{"formula": "rock-salt titanium mononitride", "xc": "PBE", "volume per atom [Å³/atom]": 9.6, "experimental value": "volume = 9.51 Å³/atom (diffraction)"}
{"formula": "trigonal W₂Mo₂Se₃Te₅", "sg": "P3m1, No. 156", "case": "-2% uniaxial strain along [0001]", "xc": "HSE06@PBE", "calculated bandgap energy [eV]": 0.86}
{"formula": "hexagonal Co₄GeSi", "sg": "P6̄m2, No. 187", "xc": "RPBE", "calculated bandgap energy [eV]": 0.00}
{"formula": "monoclinic W₂MoGeSi₅", "sg": "Cm, No. 8", "case": "-3% uniaxial strain along [010], other dimensions held", "xc": "PBE", "density of states N(E) averaged over approximately EF ± 0.2 eV [states/eV per atom]": 0.105, "E_strained − E_unstrained [meV/atom]": 18.66, "uniaxial stress (+ tensile, − compressive) [GPa]": -14.72}
{"formula": "rhombohedral CuAg₇O₄", "sg": "R3̄m, No. 166", "case": "+1% biaxial strain in the (10-10) plane", "xc": "PBE", "volume per atom [Å³/atom]": 17.8}
{"formula": "orthorhombic HfTiV₂O₈", "sg": "Cmm2, No. 35", "case": "-1.2% uniaxial strain along [100]", "xc": "MACE-MPA-0 (machine-learned potential)", "E_strained − E_unstrained [meV/atom]": 1.360, "uniaxial stress (+ tensile, − compressive) [GPa]": -3.390}
{"formula": "β-tin(IV) nitride", "xc": "MACE-MPA-0 (machine-learned potential)", "E_form [eV atom⁻¹]": 0.24}
{"formula": "WMoN2", "sg": "P-3m1", "case": "-0.5% uniaxial strain along [0001]", "xc": "rSCAN", "calculated bandgap energy [eV]": 0.00}